formula & space group & system & theory & remark & result & measured \\
\hline
TaVMn2 & Cmmm & - & AM05 & - & mean density of states in a window of roughly ±0.4 eV centred on E$_{F}$ 0.501 states/eV per atom & - \\
In$_{4}$BAs$_{3}$Sb$_{2}$ & #160 & - & PET-OMat-S (machine-learned potential) & - & formation energy 0.13 eV atom⁻¹ & - \\
Be4ZnSe5 & I-4m2 & - & PBEsol & - & theoretical E$_{g}$ 2.37 eV & - \\
CdMgSSe & #160 & - & PBEsol & - & theoretical E$_{g}$ 1.30 eV & - \\
RbLiCl2 & Cmcm & - & HSE06 & - & formation energy -2.02 eV atom⁻¹ & - \\
KBiF4 (potassium bismuth fluoride) & I41/amd, No. 141 & - & HSE06 & - & cell volume per atom 16.4 Å³ per atom & - \\
SnPbSeTe & #38 & (010) plane strained biaxially by +2%, remaining dimensions unchanged & HSE06 & - & theoretical E$_{g}$ 0.36 eV & - \\
Pd$_{4}$Y$_{3}$LaO$_{10}$ & #6 & (001)-plane biaxial strain: -1.2% & PBEsol & - & theoretical E$_{g}$ 1.38 eV & - \\
Ge$_{2}$N$_{2}$O & #139 & - & PET-OMAD-S (machine-learned potential) & - & lowest optical-branch frequency at the BZ center (negative for an imaginary mode) 119.3 cm⁻¹ & - \\
Sc$_{4}$AsSb$_{2}$Bi & #10 & - & PBEsol & - & cell volume per atom 23.7 Å³ per atom & - \\
NiIrNb$_{6}$ & #200 & - & LDA & - & cell volume per atom 16.0 Å³ per atom & - \\
silicon dioxide & #182 & [11$\bar{2}$0]–[1$\bar{1}$00] shear strain: +2.25% & WC & - & elastic strain energy -1.157 meV/atom; shearing stress 0.863 GPa & - \\
ZnTl$_{2}$F$_{4}$ & #139 & - & LDA & - & m$_{e}$* 0.43 m₀ & - \\
HgRuZr$_{2}$ & #123 & - & optB86b-vdW & - & mean density of states in a window of roughly ±0.2 eV centred on E$_{F}$ 0.729 states/eV per atom; average Fermi velocity 3.411 10⁵ m/s & - \\
GaTi$_{2}$N & #166 & - & rev-vdW-DF2 & - & cell volume per atom 12.9 Å³ per atom & - \\
Mo$_{3}$NbTaHf & #35 & - & r²SCAN & - & D$_{calc}$ 11.95 g/cm3; average nearest-neighbour interatomic distance 2.742 angstrom; a-axis length 3.250 angstrom; unit cell dimension b 4.717 angstrom; c 13.42 angstrom; mean distance d$_{avg}$ of the 14 nearest atoms from the Hf site 3.038 angstrom & - \\
Fe$_{9}$Ge & #12 & 10 GPa & r²SCAN & - & mean density of states in a window of roughly ±0.2 eV centred on E$_{F}$ 0.383 states/eV per atom; electron spin polarization in an energy window around E$_{F}$ -1.60 %; maximum site-projected spin moment 2.659 μ_B & - \\
K$_{2}$RbCsBr$_{4}$ & #10 & - & PBEsol & - & hole effective mass (harmonic mean over directions) 1.467 m₀; G$_{VRH}$ 7.00 GPa; Hill Young's modulus E$_{H}$ 18.01 GPa; Poisson's ratio ν$_{H}$ in the Hill approximation 0.286; longitudinal wave velocity of the polycrystalline aggregate 2.675 km/s & - \\
HfZr3GeSi & C2 & - & rev-vdW-DF2 & - & cell volume per atom 19.5 Å³ per atom & - \\
CdHg$_{4}$S$_{3}$Se$_{2}$ & #107 & - & r²SCAN & - & D$_{calc}$ 8.830 g/cm3; average nearest-neighbour interatomic distance 2.722 angstrom; a-axis length 3.972 angstrom; c 27.87 angstrom; mean distance d$_{avg}$ of the 6 nearest atoms from the Hg site 2.800 angstrom & - \\
Al$_{2}$Ga$_{2}$N$_{3}$P & #156 & (0001)-plane biaxial strain: +0.8% & HSE06 & - & cell volume per atom 12.9 Å³ per atom & - \\
HfZrSnS6 & Cm & +1% biaxial strain in the (001) plane & vdW-DF3-opt1 & - & elastic strain energy 2.011 meV/atom; mean in-plane stress (negative in compression) 1.446 GPa & - \\
rock-salt VC & Fm-3m & +1.12% shear strain between [110] and [001] & GFN1-xTB (tight binding) & - & elastic strain energy 0.351 meV/atom; shearing stress 1.092 GPa & - \\
Au$_{2}$MgSe$_{4}$ & #88 & - & MACE-MPA-0 (machine-learned potential) & - & formation energy -0.33 eV atom⁻¹ & - \\
Mo$_{6}$B$_{2}$Ge & #149 & - & LDA & - & formation energy 0.23 eV atom⁻¹ & - \\
strontium orthosilicate & #139 & - & PET-OMat-S (machine-learned potential) & - & lowest optical-branch frequency at the BZ center (negative for an imaginary mode) 144.9 cm⁻¹; mean phonon thermal conductivity κ$_{ph}$ at a temperature of 300 K 8.021 W/(m·K); phonon thermal conductivity κ$_{ph}$ in the plane normal to c at room temperature 8.868 W/(m·K); c-axis lattice thermal conductivity at room temperature 6.327 W/(m·K); Tr(κ$_{L}$)/3 at room temperature with zero isotopic mass variance 8.045 W/(m·K) & - \\
BiZr$_{2}$AsSe$_{2}$ & #8 & - & r²SCAN & - & cell volume per atom 22.7 Å³ per atom & - \\
chalcopyrite AgInS2 & I-42d & - & r²SCAN & - & cell volume per atom 24.6 Å³ per atom & volume = 24.16 Å³/atom (diffraction) \\
B$_{2}$PAs & #115 & -3.6% strain along the [100] axis, no transverse cell relaxation & PET-MAD-S 1.6 (machine-learned potential) & - & elastic strain energy 18.70 meV/atom; axial stress under uniaxial loading (tensile positive) -13.88 GPa & - \\
perovskite strontium ferrate(IV) & - & +4.5% strain applied along the [001] axis & HISS & without LO-TO splitting & highest Γ-point phonon frequency 565 cm⁻¹ & unstrained SrFeO3 (cubic perovskite, Pm-3m): highest zone-centre phonon = 559 cm⁻¹ (300 K, far-infrared ellipsometry) \\
PbMn & #198 & - & r²SCAN & - & cell volume per atom 22.3 Å³ per atom & - \\
VB2 & R-3m & - & PBEsol & without LO-TO splitting & highest Γ-point phonon frequency 733 cm⁻¹ & - \\